DFT results

Formula, Space group, System, Theory, Remark, Result, observed
BaLaCu4, #191, -, PBEsol, doubtful, DOS within ~0.2 eV of E_F 0.550 states/eV per atom, -
ordered ScTe0.5Se0.5, #166, -, SCAN, -, V/N 22.8 Å^3/atom, -
Cd3MgSeTe3, Pmm2, -, PBEsol, -, compression modulus 42 GPa, -
KTlTeSe4, #8, +1.6% (001) biaxial strain, PBEsol, -, lowest optical phonon frequency at Γ (imaginary shown as negative) 33.17 1/cm, -
Ba3PtO4, #139, +0.5% (001) biaxial strain, r²SCAN, -, lowest optical phonon frequency at Γ (imaginary shown as negative) 30.77 1/cm; average high-frequency dielectric constant 5.007; zero-frequency electronic refractive index (directional average) 2.238; double refraction (n_e − n_o) -0.208, -
Cd5SnS5Te, #156, -, optB88-vdW, without LO-TO splitting, top zone-centre optical mode 233 1/cm, -
InB3N4, #215, P = 3 GPa, GFN1-xTB (tight binding), -, V/N 8.1 Å^3/atom, -
ordered Ga0.2Al0.8P0.2As0.8, #44, P = 1.5 GPa, PBEsol, -, static dielectric constant ε_0 11.7, -
Li2BeSiTe4, #82, P = 6 GPa, SG4, -, calculated E_gap 1.14 eV, -
TiNi2Si2, P4/mbm, -, PBEsol, without LO-TO splitting, top zone-centre optical mode 395 1/cm, -
Cu3Au-type VIr3, -, -, r²SCAN, -, V/N 13.8 Å^3/atom, volume 13.83 Å³/atom (diffraction)
Ba2TiPdO6, #225, at the lattice parameters of Ba2ZrPdO6, HSE06, -, calculated E_gap 1.71 eV, -
Nb2Fe, #140, -, OFR2, -, V/N 15.3 Å^3/atom, -
Ga2Al2P3N, #156, -, mBEEF, doubtful: it includes the strain energy of another functional's geometry, ΔH_f -0.50 eV per atom, -
NbVO5, #11, -, SCAN+rVV10, doubtful: the cell isn't fully relaxed, V/N 11.8 Å^3/atom, -
InGaAlAs3, P3m1, +3% uniaxial strain along [0001], HSE06, -, calculated E_gap 0.81 eV, -
NbCoIrSi2, #119, -, HSE12, "doubtful: the cells may be in different spin or electronic states, so their differences needn't come from the stated change", lowest optical phonon frequency at Γ (imaginary shown as negative) 99.03 1/cm, -
cubic antiperovskite Mg3NAs, -, -, PBEsol, without LO-TO splitting, top zone-centre optical mode 553 1/cm, -
ZnCuSi, #216, -, SevenNet-l3i5 (machine-learned potential), -, V/N 15.5 Å^3/atom, -
TaPd, P4/nmm, -3% biaxial strain in the (001) plane, PBEsol, -, DOS within ~0.2 eV of E_F 0.543 states/eV per atom; total energy per atom referenced to zero strain 28.57 meV atom⁻¹; mean in-plane stress (negative in compression) -8.766 GPa, -
CdHg3Se2Te2, Cmm2, -, Stillinger-Weber (force field), -, lowest optical phonon frequency at Γ (imaginary shown as negative) 56.76 1/cm, -
NbIrP, #189, -, PET-MAD-S 1.6 (machine-learned potential), -, V/N 14.6 Å^3/atom, -
Fe3CoNi, #63, -, PET-OMat-S (machine-learned potential), doubtful: the cell and its end members may not have kept one structure, mixing enthalpy with respect to Fmmm Fe3Co2 and Fmmm Fe3Ni2 43.61 meV atom⁻¹, -
Cs2SICl3Br2, Fmm2, -, r²SCAN, -, density 3.701 g/cm^3; mean nearest-neighbour (NN) spacing 2.746 Å; cell parameter a 10.83 Å; unit-cell parameter b 10.98 Å; cell parameter along the c axis 10.42 Å; average distance from Cl to the nearest atom 2.361 Å, -